Simulation summary

[PBE] ScIn2AlO6 [R3], +1% uniaxial strain along [0001]: electron band mass = 0.31 m₀
[GFN1-xTB (tight binding)] Al2PAs [R3m] (remark: without LO-TO splitting): maximum zone-center phonon frequency (no LO-TO splitting) = 392 cm⁻¹
[LDA] cadmoselite (cadmium(II) selenide): cell volume per atom = 27.0 A^3/atom; vs experiment: volume = 28.05 Å³/atom (diffraction)
[PBE] cadmium metastannate (CdSnO3) [R32], +3% (11-20) biaxial strain: electron band mass = 0.14 m₀
[PBE+D3(BJ)] HgCdSSe [P3m1]: E_f = -0.37 eV atom⁻¹
[MACE-MPA-0 (machine-learned potential)] Zn2SeTe [P3m1]: cell volume per atom = 26.7 A^3/atom
[r2SCAN] AuAgHg2 [Pmm2], -2.25% biaxial strain in the (001) plane: computed E_gap = 0.00 eV
[PBEsol] Cu7InO4 [C2/m] (remark: doubtful: the gap is so narrow that the bands may be inverted): electron band mass = 0.15 m₀